Simulation summary

crystal & symmetry & case & functional & remark & result & measured \\
\hline
AuNiRu$_{4}$ & P4/mmm, tetragonal & - & MACE-MPA-0 (machine-learned potential) & - & ΔH$_{f}$ 0.20 eV atom⁻¹ & - \\
Ba$_{2}$Br$_{5}$ & Ibam, orthorhombic & - & PBEsol & - & Debye characteristic temperature from elastic data 179.4 K & - \\
Rh$_{3}$P$_{3}$I$_{4}$Cl$_{2}$ & Cm, monoclinic & - & r²SCAN+rVV10 & doubtful: it includes the strain energy of another functional's geometry & ΔH$_{f}$ -0.67 eV atom⁻¹ & - \\
FeAuF6 & R-3 & +1.6% biaxial strain in the (10-10) plane & PBEsol & without LO-TO splitting & highest Γ-point phonon frequency 504 cm⁻¹ & - \\
InV$_{2}$ & I4/mmm, tetragonal & - & PBEsol+DMFT & - & highest long-lived on-site d-electron moment in the paramagnetic (PM) phase 0.282 μ_B; maximum instantaneous local moment of a d shell 1.942 μ_B; m*/m$_{band}$ 1.385 & - \\
ZnTe & P6$_{4}$22, hexagonal & - & Stillinger-Weber (force field) & doubtful: it relaxed to a cell whose proportions differ from the given one's by over 8% & volume 26.8 Å³ per atom & ZnTe (F-43m): volume = 28.22 Å³/atom (diffraction) \\
Au$_{3}$BaSi & I4mm, tetragonal & - & SevenNet-l3i5 (machine-learned potential) & - & ΔH$_{f}$ -0.58 eV atom⁻¹ & - \\
Pt$_{2}$TiSc & P4/mmm, tetragonal & on the lattice of ScTiNi2 & LDA & - & mean density of states in a window of roughly ±0.2 eV centred on E$_{F}$ 1.019 states/eV per atom; mean carrier speed at the Fermi energy 4.332 10⁵ m/s & - \\
SnCoFeCr & F-43m, cubic & - & PBEsol & - & incompressibility 205 GPa & - \\
CaSr$_{2}$SbBr$_{3}$ & P4/mmm, tetragonal & - & PBEsol+D3 & - & orientationally averaged effective hole mass (harmonic average) 0.270 mₑ; shear modulus (VRH average) 18.75 GPa; VRH Young's modulus 47.00 GPa; second-order elastic constant C$_{11}$ 78.84 GPa; second-order elastic constant C$_{12}$ 5.24 GPa; second-order elastic constant C$_{13}$ 6.86 GPa & - \\
ordered In$_{0.5}$Al$_{0.5}$Bi & R3m, rhombohedral & - & r2SCAN & - & lowest optical-branch frequency at the BZ center (negative for an imaginary mode) 22.29 cm⁻¹ & - \\
MoGe & P2$_{1}$3, cubic & - & BEEF-vdW & - & mean density of states in a window of roughly ±0.2 eV centred on E$_{F}$ 0.772 states/eV per atom & - \\
GaRuAg & Pmmm, orthorhombic & - & LAK & doubtful & mean carrier speed at the Fermi energy 5.575 10⁵ m/s & - \\
Cu2InAlSeS3 & P1 & - & PET-MAD-S 1.6 (machine-learned potential) & - & volume 20.5 Å³ per atom & - \\
CuAl2-type Ta2Ni & I4/mcm & - & rev-vdW-DF2 & - & volume 15.5 Å³ per atom & volume = 15.55 Å³/atom (diffraction) \\
ZrTaSi & I4/mmm & - & PBEsol & doubtful: it relaxed to a cell whose proportions differ from the given one's by over 8% & volume 17.7 Å³ per atom & - \\